formula  symmetry  system  theory  remark  result  measured
Sr3MgN  Pm-3m  -  optB88-vdW  -  density of states within about 0.2 eV of the Fermi level 0.782 states/eV per atom  -
Ga2PN  P4/mmm  -2.4% (001) biaxial strain  PET-OMAD-S (machine-learned potential)  without LO-TO splitting  highest zone-center phonon frequency 376 cm⁻¹  -
RuCuIn  P4/nmm  -  LAK  doubtful: it includes the strain energy of another functional's geometry  formation energy 0.08 eV per atom  -
Sc2GaN3  Pmmm  -  r2SCAN meta-GGA  -  volume 10.8 Å³ per atom  -
SrGa3Al  I4mm  -  PET-OMAD-S (machine-learned potential)  -  volume 20.8 Å³ per atom  -
CsMg2Zn2As3  Pmmm  -  PET-OMAD-S+D3(BJ) (machine-learned potential)  without LO-TO splitting  highest zone-center phonon frequency 308 cm⁻¹  -
WRu2Ni  P4/mmm  lattice parameters set to NbRu2Ni values  DFT (PBEsol)  -  net magnetic moment 0.00 μB per atom  -
BiInO3  Pna21  +1.2% (001) biaxial strain  r2SCAN meta-GGA  -  volume 14.3 Å³ per atom  unstrained BiInO3 (Pna21): volume = 13.99 Å³/atom (diffraction)